Calculated properties

Compound	Symmetry	System	Method	Remark	Result	lab value
ordered Mg₀.₂Hg₀.₄Zn₀.₄Te	R3m	on the lattice of CdHg2Zn2Te5	DFT-HSE06	-	computed Eg^dir 1.026 eV	-
In₂ZnSnN₄	Pm	-	WC	doubtful: it includes the strain energy of another functional's geometry	ΔEf 0.02 eV atom⁻¹	-
Sr2RuZnO6	C2/m	-	WC	-	mean atomic volume 12.2 Å^3/atom	-
SrNiAuCd	R3m	-	DFT-HSE06	-	density of states within about 0.2 eV of the Fermi energy 0.380 states/eV per atom; average Fermi velocity 6.967 10⁵ m/s	-
ordered Hf₀.₂₅Ti₀.₂₅Zr₀.₅S₁.₅Se₀.₅	Cm	-	r2SCAN+D3(BJ)	doubtful: the cell and its end members may not have kept one structure	energy relative to the composition-weighted average of HfZrS₃Se and TiZrS₃Se in their Pm forms 4.422 meV per atom	-
WRh₂Ni	I4/mmm	-	OFR2	-	density of states within about 0.2 eV of the Fermi energy 0.921 states/eV per atom; average Fermi velocity 3.181 10⁵ m/s	-
ordered Mg₀.₂₅Hg₀.₇₅Se	I4̄2m	-	PET-MAD-S 1.6+D3(BJ) (machine-learned potential)	-	mean atomic volume 28.4 Å^3/atom	-
GeSSe	P3m1	-	rVV10	-	computed band-gap energy 0.00 eV	-
NaCl-type SnSe	-	-	PET-OMAD-S (machine-learned potential)	-	mean atomic volume 26.3 Å^3/atom	volume = 27.27 Å³/atom (diffraction)
D019 MoRh₃	P6₃/mmc	-	DFT-r2SCAN	-	mass per unit volume 12.00 g cm⁻³; mean distance to the closest neighbouring atom 2.680 Å; a 5.461 Å; lattice constant c 4.336 Å; average distance d_avg from Mo to the 12 nearest atoms 2.705 Å	a = 5.456, c = 4.35 Å
LaAl4AgS8	R3m	-	PET-OMat-S (machine-learned potential)	without LO-TO splitting	maximum zone-center phonon frequency (no LO-TO splitting) 447 1/cm	-
SiS₂	Pnnm	-	PET-OMat-S (machine-learned potential)	-	mean atomic volume 17.6 Å^3/atom	SiS2 (I-42d): volume = 21.34 Å³/atom (diffraction)
Ga₂SeS₄	C2/m	-	MACE-MPA-0+D3(BJ) (machine-learned potential)	-	ΔEf -0.51 eV atom⁻¹	-
Rh2GaGe	Fm-3m	on the lattice of Co2GaGe	DFT-r2SCAN	without LO-TO splitting	maximum zone-center phonon frequency (no LO-TO splitting) 260 1/cm	-
HfNbMn₂	P4/mmm	-	BEEF-vdW	-	lowest optical-branch frequency at the BZ center (negative for an imaginary mode) 99.57 1/cm	-
Y₂AlSi₃	Imm2	-	DFT-r2SCAN	-	electron-phonon resistivity at 300 K 29.2 μΩ cm	-
Mg₂EuAs₂	P3̄m1	-1.5% biaxial strain in the (0001) plane	DFT-HSE06	-	net magnetization 1.40 Bohr magnetons per atom	-
TiCo₄Ag₃	I4/mmm	-	PET-OMat-S (machine-learned potential)	-	bulk modulus K 126 GPa	-
ordered Cd₀.₂₅Hg₀.₂₅Zn₀.₅Te₀.₇₅Se₀.₂₅	Cm	-	DFT-HSE06	-	ΔEf -0.55 eV atom⁻¹	-
ScNb₂Si	P4/mmm	on the lattice of ScNb2Al	DFT-HSE06	-	density of states within about 0.2 eV of the Fermi energy 0.643 states/eV per atom	-
TaNi2Cu	Pmmm	on the lattice of TaPt2Cu	DFT-r2SCAN	-	mean distance to the closest neighbouring atom 2.738 Å; mean bond length between the Ni site and its 12 nearest neighbours 2.760 Å	-
ZrW2O8	P-3m1	-	DFT (LDA)	-	electron effective mass 0.73 m₀	-
Ta3Au	Cmmm	-	DFT-r2SCAN	-	bulk modulus K 204 GPa	-
SrPdSi3	I4mm	-	rev-vdW-DF2	-	ΔEf -0.54 eV atom⁻¹	-
MnSb₂	I4/mcm	-	DFT-r2SCAN	-	mean atomic volume 22.0 Å^3/atom	-
V₄Mo₃	R3̄m	-	DFT-PBEsol	-	bulk modulus K 233 GPa	-
ScSnO₂	R3̄m	-	SevenNet-0 (machine-learned potential)	-	bulk modulus K 79 GPa	-
Zr₂VSi₂	P4/mbm	-	DFT-r2SCAN	-	ΔEf -0.81 eV atom⁻¹	-
HfOsIrAl	F-43m	-	rSCAN	-	mean atomic volume 15.4 Å^3/atom	-
ordered In₀.₈Ga₀.₂As₀.₆Sb₀.₄	R3m	at 3 GPa	DFT-r2SCAN	-	a 4.312 Å; lattice constant c 53.11 Å; mass per unit volume 5.808 g cm⁻³; mean distance to the closest neighbouring atom 2.609 Å; d_min(As–first shell) 2.570 Å; maximum distance from As to its first-shell neighbors 2.627 Å	-
Mg3ZnS3Te	R3m	-	DFT-PBEsol	doubtful	reciprocal of the direction-averaged inverse hole effective mass 0.499 m₀	-
Sc₃InO₆	R3̄	-	TPSSh	-	computed band-gap energy 5.04 eV	-